First-principles data

Within r2SCAN, Y4P3Bi in Pm-3m is found to have a volume of 25.2 Å^3/atom. Within HSE06, silicon-site phosphorus (site 3 of 5) in orthorhombic ordered Si0.5Ge0.5 in Pmm2, No. 25 (1 in 16) is found to have a calculated largest energy gap near the Fermi level of 0.984 eV and a calculated E_LUMO − E_HOMO of 0.000 eV. When Si0.5Ge0.5 (alloy, amorphous) is measured, the optical gap is 1.43 eV (film, hydrogenated a-Si,Ge:H, about 50 at.% Ge, magnetron sputtered, Tauc plot). Within r²SCAN+rVV10, a neutral H vacancy (site 2 of 4) in H4MnPO5F in P-1 (24-atom cell, from the pure elements) is found to have a formation energy E_f of 1.25 eV. tetragonal Be12Nb in I4/mmm, No. 139 was studied in LDA, where its DOS within ~0.4 eV of EF equals 0.198 states/eV per atom. Within PET-OMat-S (machine-learned potential), a (11-20)-oriented surface of rhombohedral Ir in R-3m, No. 166 (10.8 Å film) is found to have a surface energy σ of 2.71 J m-2. Within MS1, a (101)-oriented surface of tetragonal PtAl4Ge in P4/mmm, No. 123 (10.3 Å film) is found to have a calculated energy gap of 0.00 eV. Within PBEsol, nitrogen-site carbon (next to 2 Hf and 4 Zr) in triclinic Hf2Zr2N3 in P-1, No. 2 (1 in 12) is found to have a substitution energy of 1.77 eV. Within AM05, BaSrCa2Sn2 in Pmn21 (remark: doubtful: it includes the strain energy of another functional's geometry) is found to have a mixing energy relative to BaCaSn and SrCaSn in the Pnma structure of 2.592 meV per atom. Within HSE06, aluminum-site tin in tetragonal Ta4NiAl in P4/mcc, No. 124 (1 in 4) is found to have a substitution energy of 0.77 eV. monoclinic Al4Ga3B3P8As2 in Cm, No. 8 was studied in PBEsol (remark: doubtful: it relaxed to a cell whose proportions differ from the given one's by over 8%), where its calculated energy gap equals 0.28 eV. Within r²SCAN+D3(BJ), Se substituting for Te (site 5 of 5) in Hf3STe5 in P3m1 (1 in 20) is found to have a cell parameter a of 3.898 angstrom, a unit-cell parameter c of 19.90 angstrom, a mean dopant–neighbour distance over the 3 closest atoms of 2.700 angstrom and a relative change in volume per atom of -0.676 %. Aluminum-site zinc (site 2 of 2) in rhombohedral Ga3Al4N7 in R-3m, No. 166 (6.25% Zn) was studied in r²SCAN+D3(BJ)-ATM, where its total spin moment ms of the cell equals 1 μB and its largest atomic spin magnetic moment equals 0.157 μB. rhombohedral In5Ga2As2Sb5 in R3m, No. 160 was studied in LDA, where its DOS within ~0.4 eV of EF equals 0.073 states/eV per atom. As substituting for P in Ni2PO5 in Fddd (1 in 4) was studied in HSE06 (remark: doubtful: the cells may be in different spin or electronic states, so their differences needn't come from the stated change), where its DOS within ~0.4 eV of EF equals 0.009 states/eV per atom, its total spin moment ms of the cell equals 0.000 μB and its largest atomic spin magnetic moment equals 1.686 μB. Si substituting for Ge (site 2 of 2) in KNaAl2Ge2 in P4mm (25% Si) was studied in LDA, where its calculated E_LUMO − E_HOMO equals 0.000 eV. Within PBEsol, a (100)-oriented surface of tetragonal CsCuBr3 in I4/mmm, No. 139 (7.3 Å film) is found to have a calculated energy gap of 0.69 eV. In experiments on bulk CsCuBr3 (orthorhombic, face-sharing octahedral dimers, C2221), the band gap is 1.8 eV (powder, 300 K, diffuse reflectance UV-Vis). Rhodium-site palladium (site 1 of 2) in tetragonal La8Rh5Co in I-4, No. 82 (1 in 10) was studied in PBEsol, where its DOS within ~0.4 eV of EF equals 0.597 states/eV per atom. Within LDA, a (010)-oriented surface of monoclinic Y5CS5 in C2/m, No. 12 (8.1 Å film) is found to have a DOS within ~0.2 eV of EF of 0.315 states/eV per atom. Within r2SCAN, antimony-site tin in cubic Sr4SbTe3 in Pm-3m, No. 221 (1 in 4) is found to have a substitution energy of 1.29 eV. trigonal Ni5Cu7 in P3m1, No. 156 was studied in PBEsol, where its DOS within ~0.4 eV of EF equals 0.924 states/eV per atom, its spin polarization around the Fermi energy equals -35.62 % and its largest atomic spin magnetic moment equals 0.487 μB. Within PBEsol, a neutral vacant molybdenum site in hexagonal Ta2MoN3 in P-62m, No. 189 (36-atom cell) is found to have a DOS within ~0.4 eV of EF of 0.289 states/eV per atom. Within rVV10, an isolated sheet of trigonal In3SeF7 in P3m1, No. 156 (2 layers) (remark: doubtful) is found to have an ionization potential of 7.05 eV. Within PBEsol, a neutral Br interstitial in Ba2CN2Br2 in C2/m (28-atom cell, from the pure elements) is found to have a formation energy E_f of 0.41 eV. Within PBEsol, orthorhombic Ag3SF2 in Immm, No. 71 is found to have a ΔEf of -0.67 eV per atom.